Simulation summary

| Crystal | Space group | Case | Functional | Result | experiment |
|---|---|---|---|---|---|
| HgSiN2 | P3m1 | -2.4% biaxial strain in the (11-20) plane | MACE-MPA-0 (machine-learned potential) | total energy per atom referenced to zero strain 15.27 meV atom⁻¹; ⟨σ$_{∥}$⟩ (tension positive) -8.120 GPa | - |
| gallium scandium oxide (GaSc$_{3}$O$_{6}$) | R-3 | - | DFT-r2SCAN | volume 11.6 Å³ per atom | - |
| bismuth tantalum oxide (BiTaO$_{4}$) | Cmmm | - | PW91 | volume 14.6 Å³ per atom | BiTaO4 (Pnna): volume = 13.72 Å³/atom (diffraction) |
| intermetallic FeCoNi | P3m1 | - | PET-OMat-S (machine-learned potential) | volume 11.1 Å³ per atom | - |
| zirconium titanium silicide (ZrTiSi$_{4}$) | F222 | +2.4% biaxial strain parallel to (001), zero out-of-plane strain | DFT-PBE | average nearest-neighbor distance ⟨d$_{NN}$⟩ 2.628 angstrom; d$_{min}$(Si–first shell) 2.608 angstrom; distance from silicon to the furthest atom in its first coordination sphere 3.370 angstrom | - |
| chromium vanadium phosphide (CrVP$_{2}$) | P-3m1 | - | DFT-PBEsol | formation energy -0.77 eV/atom | - |
| GeO$_{12}$Si$_{2}$Sn$_{3}$ | P2 | - | PET-OMAD-S (machine-learned potential) | volume 14.1 Å³ per atom | - |
| tungsten rhenium oxide (WReO$_{6}$) | Pmma | - | DFT-PBEsol | theoretical density 7.208 g/cc; average nearest-neighbor distance ⟨d$_{NN}$⟩ 1.877 angstrom; a 5.333 angstrom; b 3.773 angstrom; unit-cell parameter c 10.67 angstrom; average nearest-neighbor distance at the 6-coordinate Re site 1.876 angstrom | - |
| manganese iron germanide (MnFe$_{3}$Ge$_{8}$) | C222 | - | optB88-vdW | density of electronic states g(E) within roughly 0.4 eV on either side of the Fermi level 0.519 states/eV per atom; spin polarization near the Fermi level -20.56 %; largest atomic spin magnetic moment 1.255 μ_B | - |
| CaF2-type CoSi$_{2}$ | - | - | PET-MAD-S 1.6 (machine-learned potential) | lowest Γ-point phonon frequency excluding acoustic modes (imaginary reported as negative) 300.3 cm^-1 | - |
| W2IrNi | Pmm2 | on the lattice of W2IrPt | DFT-PBEsol | density of electronic states g(E) within roughly 0.2 eV on either side of the Fermi level 0.752 states/eV per atom; Fermi velocity averaged over the Fermi surface 3.856 10⁵ m/s | - |
| MgZn3O4 | P3m1 | - | optB88-vdW | volume 12.2 Å³ per atom | - |